First-principles data

* Ti2MoZr6N3 (titanium molybdenum zirconium nitride) (C2/m, no. 12), -2% uniaxial strain along [010]: r²SCAN density of states within about 0.4 eV of the Fermi level 0.683 states/eV per atom, energy relative to the unstrained cell 3.032 meV/atom, uniaxial stress, positive in tension -2.779 GPa
* CaHfN2 (calcium hafnium nitride) (I4_1/amd, no. 141): r²SCAN+rVV10 volume 13 Å³/atom
* LaCoNiAs2 (lanthanum cobalt nickel arsenide) (I-4m2, no. 119), -3% uniaxial strain along [001]: r²SCAN (remark: doubtful: it relaxed to a cell whose proportions differ from the given one's by over 8%) lowest optical phonon at the zone centre (negative if imaginary) 103.5 cm⁻¹
* Y2PtTe (R-3m): GGA-PBEsol lowest optical phonon at the zone centre (negative if imaginary) 92.89 cm⁻¹, resistivity from phonons at 300 K (in the basal plane) 60.21 μΩ cm, resistivity from phonons at 300 K (along c) 47.00 μΩ cm, electron-phonon coupling constant λ 0.488, electrons' mean free path at 300 K 5.044 nm
* CsKPdGe2 (cesium potassium palladium germanide) (P-6m2, no. 187): PET-OMAD-S (machine-learned potential) (remark: without LO-TO splitting) highest zone-center phonon 373 cm-1
* Ga2SbBi (P-4m2, no. 115), on the lattice of In2SbBi: r²SCAN density of states within about 0.2 eV of the Fermi level 0.081 states/eV per atom
* CsPbI3 (cesium lead iodide) (Cmcm, no. 63): LAK (remark: doubtful: it includes the strain energy of another functional's geometry) formation energy -1.4 eV/atom [experiment: CsPbI3 (Pnma): formation enthalpy -538.9 kJ/mol (solution calorimetry in DMSO)]
* SrCaIr4Ge4 (strontium calcium iridium germanide) (Cmmm, no. 65): r²SCAN+SOC density of states within about 0.2 eV of the Fermi level 0.258 states/eV per atom
* SiGe2S6 (Fdd2, no. 43): r²SCAN mean electronic relative permittivity 4.154, long-wavelength refractive index (mean over directions) 2.038
* intermetallic Ir3CuAl4 (P4/mmm, no. 123): r²SCAN volume 13 Å³/atom
* Zr4GaC2S (P-6m2, no. 187): LDA formation energy -1.2 eV/atom
* Ca2LuWO6 (calcium lutetium tungsten oxide) (C2/m, no. 12): r²SCAN+D3(BJ)-ATM volume 13 Å³/atom
* K2PbSnSb2 (potassium lead tin antimonide) (P3m1, no. 156): GGA-PBEsol (remark: without LO-TO splitting) highest zone-center phonon 169 cm-1
* Sr2CdO3 (strontium cadmium oxide) (P-3m1, no. 164): DD-r²SCANH calculated band gap 4.7 eV
* SrAlF6 (strontium aluminum fluoride) (Fm-3m, no. 225), +2.4% biaxial strain in the (001) plane: HSE06 (remark: without LO-TO splitting) highest zone-center phonon 593 cm-1
* TaNbSi2C4 (P3m1, no. 156), -3% biaxial strain in the (10-10) plane: r²SCAN+rVV10 (remark: doubtful) density of states within about 0.2 eV of the Fermi level 0.313 states/eV per atom
* Ta2TiFe3Co3Si3 (Imm2): PET-OMat-S (machine-learned potential) shear modulus (Hill average) 118.8 GPa, Young's modulus (Hill average) 302.3 GPa, highest zone-centre vibration of the computed cell 349.5 cm⁻¹, energy of mixing from TiFeCoSi and TaFeCoSi in the F-43m structure -5.725 meV/atom, Poisson's ratio (Hill average) 0.272, longitudinal speed of sound in a polycrystal 6.353 km/s
* SrCa4O5 (strontium calcium oxide) (C2/m, no. 12), +1.6% biaxial strain in the (001) plane: HSE06 calculated band gap 5.1 eV
* CdZn2Se2Te (Cmc2_1, no. 36): GGA-PBEsol lowest optical phonon at the zone centre (negative if imaginary) 38.67 cm⁻¹
* Ba2BiI (barium bismuth iodide) (R-3m, no. 166): HSE06 calculated band gap 1.5 eV
* CdMg3S3Se (R3m): r²SCAN lowest optical phonon at the zone centre (negative if imaginary) 40.01 cm⁻¹
* Zn4S3Se (I4/mmm, no. 139): LDA density of states within about 0.2 eV of the Fermi level 0.305 states/eV per atom
* Hf4InC2As (P-6m2, no. 187): LDA formation energy -0.9 eV/atom
* Pb4Se2STe (Cm, no. 8), +2% uniaxial strain along [001]: r²SCAN (remark: without LO-TO splitting) highest zone-center phonon 170 cm-1
* ZrTiPbO2 (zirconium titanium lead oxide) (Cmcm, no. 63): GGA-PBEsol density of states within about 0.2 eV of the Fermi level 0.645 states/eV per atom, spin polarisation near the Fermi level 31.57 %, largest spin moment on one atom 0.433 μB
* In2GaNAs2 (P3m1, no. 156): GGA-PBEsol elastic constant C33 150.0 GPa, elastic constant C44 25.31 GPa, Poisson's ratio (Hill average) 0.319, Vickers hardness (empirical estimate) 4.546 GPa, longitudinal speed of sound in a polycrystal 4.382 km/s, transverse speed of sound in a polycrystal 2.259 km/s
* MgGa2SiAs4 (I-42m, no. 121): r²SCAN+D3(BJ)-ATM calculated smallest direct gap 1.254 eV
* Pb2CaSbBr2Cl (P4/mmm, no. 123): r²SCAN lowest optical phonon at the zone centre (negative if imaginary) 20.90 cm⁻¹
* Rb2CdFCl3 (Immm): r²SCAN lattice constant a 4.448 Å, lattice constant b 5.212 Å, lattice constant c 16.67 Å, density 3.512 g/cm³, mean distance to the nearest neighbour 2.697 Å, mean distance from Rb to its 9 nearest neighbours 3.406 Å
* MgCdGe2As4 (I-4): GGA-PBEsol formation energy -0.1 eV/atom
* ZrNbGe2Sb2 (P4mm, no. 99), -2% biaxial strain in the (001) plane: r²SCAN lowest optical phonon at the zone centre (negative if imaginary) 106.6 cm⁻¹
* FeCu4S4 (I-42m), at 1.5 GPa: GGA-PBEsol (remark: without LO-TO splitting) highest zone-center phonon 386 cm-1